Calculated properties

[PBE] MnSr2O4 (space group I4/mmm), +0.8% (001) biaxial strain: net magnetic moment μ = 0.00 μ_B/atom
[PBE0@PBE] AsF5 (space group I4/m), +0.8% biaxial strain in the (001) plane: calculated band gap = 6.87 eV
[MACE-MPA-0 (machine-learned potential)] TiSn2Ba3O9 (space group P4/mmm): elastic stiffness coefficient c44 = 88.28 GPa, ν_H = 0.243, longitudinal sound speed in the polycrystalline material = 6.246 km/s, polycrystalline transverse sound velocity = 3.639 km/s, θ_D^el = 497.4 K
[HSE06@PBE] B20 RuGe (space group P213), -2% uniaxial strain along [110] (remark: doubtful: the gap is so narrow that the bands may be crossed or inverted): calculated band gap = 0.10 eV; vs lab value: unstrained RuGe (B20 cubic, P213): band gap 0.15 eV (ceramic, electrical resistivity)
[PBE+D3] wurtzite cadmium telluride (space group P63mc): incompressibility = 39 GPa; vs lab value: CdTe (zincblende, F-43m): bulk modulus 42 GPa
[MACE-MPA-0 (machine-learned potential)] willemite-II silicon nitride (space group I-43d), uniaxial ε_[001] = +3%, ε_⊥ = 0: E_strain = 10.31 meV atom⁻¹, σ (uniaxial, tension positive) = 11.20 GPa
[WC] NbTaP2 (space group Imm2): volume per atom = 15.6 Å^3/atom
[PET-OMat-S (machine-learned potential)] PtTiSi2 (space group Pmn21): lowest optical phonon frequency at Γ (imaginary shown as negative) = 83.75 cm^-1
[PBEsol] Fe3Mn (space group P4/mmm): density of states N(E) averaged over approximately E_F ± 0.2 eV = 1.025 states/eV per atom, Fermi-surface average of v_F = 2.508 10⁵ m/s, spin polarization around the Fermi energy = 42.31 %, largest on-site spin moment = 2.294 μB
[PBE] Al4RuOs (space group C2/m): volume per atom = 14.0 Å^3/atom
[HSE06@PBE] SnSi3O8 (space group P2/m), +1.5% uniaxial strain along [001]: calculated band gap = 4.91 eV
[PW91] GeSc2S2Te2 (space group I-4m2) (remark: doubtful: it includes the strain energy of another functional's geometry): E_f = -0.99 eV per atom
[r2SCAN] YSc2InN4 (space group I-4m2), +1.5% biaxial strain in the (001) plane: lattice parameter a = 4.725 Å, cell length c = 9.185 Å, density = 5.662 g/cc, average nearest-neighbor distance ⟨d_NN⟩ = 2.248 Å, minimum first-shell distance around Y = 2.364 Å, d_max from Y to its first coordination shell = 2.380 Å
[PBE] Cu3Te2 (space group P4mm), +4.5% biaxial strain in the (001) plane, other dimensions held: density of states N(E) averaged over approximately E_F ± 0.2 eV = 0.468 states/eV per atom
[PBE] SrRuO3 (SRO) (space group Imma): density of states N(E) averaged over approximately E_F ± 0.2 eV = 0.390 states/eV per atom, spin polarization around the Fermi energy = -52.37 %, relative total energy (Cmcm phase taken as zero) = -39.26 meV atom⁻¹
[WC] SnSi5N8 (space group R-3m): calculated smallest valence-to-conduction band gap at the same k-point = 2.471 eV
[PBE] AgAsSe2 (space group R-3m): density of states N(E) averaged over approximately E_F ± 0.2 eV = 0.147 states/eV per atom
[PBEsol] ZnCdGe2O6 (space group R3): E_f = -1.57 eV per atom
[PET-OMat-S (machine-learned potential)] In2NTe (space group R-3m): elastic stiffness coefficient c44 = 18.90 GPa, ν_H = 0.379, longitudinal sound speed in the polycrystalline material = 3.707 km/s, polycrystalline transverse sound velocity = 1.634 km/s, θ_D^el = 199.2 K
[PBEsol] YSc2AlN4 (space group C2/m): volume per atom = 11.4 Å^3/atom
[PET-MAD-S 1.6 (machine-learned potential)] 3R-copper indium oxide: Voigt–Reuss–Hill shear modulus = 36.48 GPa, isotropic Young's modulus in the Voigt–Reuss–Hill (VRH) scheme = 100.3 GPa, elastic stiffness coefficient c11 = 177.2 GPa, elastic stiffness coefficient c12 = 77.46 GPa, elastic stiffness coefficient c13 = 109.7 GPa, elastic stiffness coefficient c33 = 332.9 GPa
[LDA] AlBN2 (space group Cm), +0.8% biaxial strain in the (100) plane: E_strain = 1.972 meV atom⁻¹, average in-plane stress (σ_xx + σ_yy)/2 (tensile > 0) = 4.503 GPa
[PBE] Nb3YC3 (space group P-6m2): E_f = 0.10 eV per atom
[r2SCAN] NbSSe (space group P-6m2) (remark: doubtful): density of states N(E) averaged over approximately E_F ± 0.4 eV = 0.674 states/eV per atom
[rSCAN] InSe, sheet: electron affinity χ = 4.36 eV
[PBE] Ga3As2Sb (space group P3m1): lattice parameter a = 4.181 Å, cell length c = 10.25 Å, density = 5.146 g/cc, average nearest-neighbor distance ⟨d_NN⟩ = 2.520 Å
[PBE0@PBE] SiO2 (space group P6222): calculated smallest valence-to-conduction band gap at the same k-point = 8.332 eV; vs lab value: SiO2 (P42/mnm): optical gap 8.75 eV (single crystal, 290 K, optical absorption threshold)
[r2SCAN] MnAs (manganese arsenide) (space group P63/mmc), at the lattice parameters of MnSb: average nearest-neighbor distance ⟨d_NN⟩ = 2.801 Å, average distance from the As site to its 6 nearest neighbors = 2.801 Å
[PBE+D3(BJ)] In2Te3 (indium(III) telluride) (space group R-3m): density = 6.823 g/cc, average nearest-neighbor distance ⟨d_NN⟩ = 2.950 Å, lattice parameter a = 4.286 Å, cell length c = 28.11 Å, average distance from the In site to its 6 nearest neighbors = 3.016 Å; vs lab value: a = 4.27, c = 29.65 Å (tetradymite type, high-pressure phase); In2Te3 (F-43m): density 5.78 g/cm³ (300 K)
[PBE+D3(BJ)] TiHf2Se6 (space group P-3m1): lowest optical phonon frequency at Γ (imaginary shown as negative) = 21.60 cm^-1
[PBE] CsTiCl3 (space group P63/mmc), -1% biaxial strain in the (0001) plane: volume per atom = 28.1 Å^3/atom
[PBEsol] KRbAs2F12 (space group P-1): E_f = -2.47 eV per atom